At the WC level, zinc-blende gallium arsenide (#216) (-3% uniaxial strain along [001], other dimensions held) (remark: without LO-TO splitting) shows a highest-frequency Γ mode without LO–TO splitting of 274 cm⁻¹. As measured, unstrained GaAs (F-43m) has a highest zone-centre phonon of 268.2 cm⁻¹ (far-infrared ellipsometry).
At the PET-OMat-S (machine-learned potential) level, a free-standing 2D crystal of ZrSnSe4 (remark: without LO-TO splitting) shows a highest-frequency Γ mode without LO–TO splitting of 247 cm⁻¹.
According to PBEsol, potassium hexafluorogermanate (#164) (+0.5% uniaxial strain along [0001]) (remark: without LO-TO splitting) has a highest-frequency Γ mode without LO–TO splitting of 581 cm⁻¹. In the lab, unstrained K2GeF6 (P-3m1) shows a highest zone-centre phonon of 630 cm⁻¹ (powder, Raman).
According to PBE, Pt2Si (Fm-3m) (remark: without LO-TO splitting) has a highest-frequency Γ mode without LO–TO splitting of 314 cm⁻¹.
At the MACE-MPA-0 (machine-learned potential) level, WNi2Al (#225) (remark: without LO-TO splitting) shows a highest-frequency Γ mode without LO–TO splitting of 270 cm⁻¹.
At the PET-MAD-S 1.6 (machine-learned potential) level, ordered AlP0.5As0.5 (#115) (+1.8% shear strain between [100] and [001]) (remark: without LO-TO splitting) shows a highest-frequency Γ mode without LO–TO splitting of 410 cm⁻¹.
At the PBEsol level, CsCl-type AuLi (remark: without LO-TO splitting) shows a highest-frequency Γ mode without LO–TO splitting of 354 cm⁻¹.
At the MACE-MPA-0 (machine-learned potential) level, Sr2ScSbO6 (#87) (remark: without LO-TO splitting) shows a highest-frequency Γ mode without LO–TO splitting of 739 cm⁻¹.
At the MACE-MPA-0 (machine-learned potential) level, Lu2CoZrO6 (Fm-3m) (remark: without LO-TO splitting) shows a highest-frequency Γ mode without LO–TO splitting of 847 cm⁻¹.
At the SevenNet-0 (machine-learned potential) level, NaZnHF2 (Pmmm) (remark: without LO-TO splitting) shows a highest-frequency Γ mode without LO–TO splitting of 1855 cm⁻¹.
According to MACE-MPA-0 (machine-learned potential), Ca2PbZrO6 (#225) (on the lattice of Sr2PbZrO6) (remark: without LO-TO splitting) has a highest-frequency Γ mode without LO–TO splitting of 775 cm⁻¹.
According to PBEsol, NiAl7 (I4/mmm) (remark: without LO-TO splitting) has a highest-frequency Γ mode without LO–TO splitting of 365 cm⁻¹.
According to PET-OMat-S (machine-learned potential), Ba2Pd4PAs3 (P4mm) (remark: without LO-TO splitting) has a highest-frequency Γ mode without LO–TO splitting of 269 cm⁻¹.
According to CHGNet 0.3.0 (machine-learned potential), B2 ZrRu (remark: without LO-TO splitting) has a highest-frequency Γ mode without LO–TO splitting of 44 cm⁻¹.
According to r²SCAN, 4H-SiC (P63mc) (remark: without LO-TO splitting) has a highest-frequency Γ mode without LO–TO splitting of 928 cm⁻¹. Measurements on SiC (3C (zinc blende), F-43m) find a highest zone-centre phonon of 797.5 cm⁻¹ (292 K, FTIR reflectance).
At the PET-OMat-S (machine-learned potential) level, Co2IrPd2Si5 (#99) (remark: without LO-TO splitting) shows a highest-frequency Γ mode without LO–TO splitting of 378 cm⁻¹.
According to r2SCAN+rVV10, hexagonal graphite (carbon) (+3.38% shear strain between [1-100] and [11-20]) (remark: without LO-TO splitting) has a highest-frequency Γ mode without LO–TO splitting of 1624 cm⁻¹. In the lab, unstrained C (graphite, P63/mmc) shows a highest zone-centre phonon of 1587 cm⁻¹ (single crystal, E1u mode, infrared-active).
At the MACE-MPA-0 (machine-learned potential) level, Co2PBr (P-6m2) (-1.5% biaxial strain in the (0001) plane, other dimensions held) (remark: without LO-TO splitting) shows a highest-frequency Γ mode without LO–TO splitting of 270 cm⁻¹.
At the PBE level, SiGeO4 (P21/c) (remark: without LO-TO splitting) shows a highest-frequency Γ mode without LO–TO splitting of 845 cm⁻¹.
At the PBEsol+D3 level, NaO3Cl (#11) (remark: without LO-TO splitting) shows a highest-frequency Γ mode without LO–TO splitting of 952 cm⁻¹. Experiment gives NaO3Cl (P213) a highest zone-centre phonon of 984 cm⁻¹ (Raman).
At the SevenNet-0 (machine-learned potential) level, RuNiCuAl3 (Cmcm) (remark: doubtful: it relaxed to a cell whose proportions differ from the given one's by over 8%; without LO-TO splitting) shows a highest-frequency Γ mode without LO–TO splitting of 366 cm⁻¹.
According to MACE-MPA-0 (machine-learned potential), SnGe2S3 (P4/mmm) (remark: without LO-TO splitting) has a highest-frequency Γ mode without LO–TO splitting of 228 cm⁻¹.
According to PET-OMat-S (machine-learned potential), Cd2SeTe (P3m1) (+1.6% biaxial strain in the (0001) plane) (remark: without LO-TO splitting) has a highest-frequency Γ mode without LO–TO splitting of 160 cm⁻¹.
At the PBEsol level, ordered Sc0.5In0.5N (#166) (+3.6% biaxial strain in the (0001) plane) (remark: without LO-TO splitting) shows a highest-frequency Γ mode without LO–TO splitting of 538 cm⁻¹.
According to MACE-MPA-0 (machine-learned potential), hcp scandium (#194) (at 1.5 GPa) (remark: without LO-TO splitting) has a highest-frequency Γ mode without LO–TO splitting of 232 cm⁻¹. In the lab, Sc (P63/mmc) at ambient pressure shows a highest zone-centre phonon of 230.5 cm⁻¹ (inelastic neutron scattering).
According to r²SCAN, SnZrO3 (R3m) (+1% biaxial strain in the (0001) plane) (remark: without LO-TO splitting) has a highest-frequency Γ mode without LO–TO splitting of 567 cm⁻¹.
According to PBE, HgZn2SeTe2 (#156) (at 6 GPa) (remark: without LO-TO splitting) has a highest-frequency Γ mode without LO–TO splitting of 226 cm⁻¹.
At the PET-OMat-S (machine-learned potential) level, dhcp silver (remark: without LO-TO splitting) shows a highest-frequency Γ mode without LO–TO splitting of 158 cm⁻¹.
At the optB88-vdW level, CsCl-type cobalt aluminide (remark: without LO-TO splitting) shows a highest-frequency Γ mode without LO–TO splitting of 324 cm⁻¹.
According to PET-MAD-S 1.6 (machine-learned potential), zinc-blende ZnO (+2% biaxial strain in the (111) plane) (remark: without LO-TO splitting) has a highest-frequency Γ mode without LO–TO splitting of 373 cm⁻¹. In the lab, ZnO (P63mc) shows a highest zone-centre phonon of 552 cm⁻¹ (the silent B1 mode, at 10 K, by inelastic neutron scattering, on a single crystal).
At the PET-MAD-S 1.6 (machine-learned potential) level, AlB6N4P3 (#8) (remark: doubtful: it relaxed to a cell whose proportions differ from the given one's by over 8%; without LO-TO splitting) shows a highest-frequency Γ mode without LO–TO splitting of 1144 cm⁻¹.
According to PBEsol, lutetium scandate (#160) (+3% uniaxial strain along [0001], other dimensions held) (remark: without LO-TO splitting) has a highest-frequency Γ mode without LO–TO splitting of 587 cm⁻¹.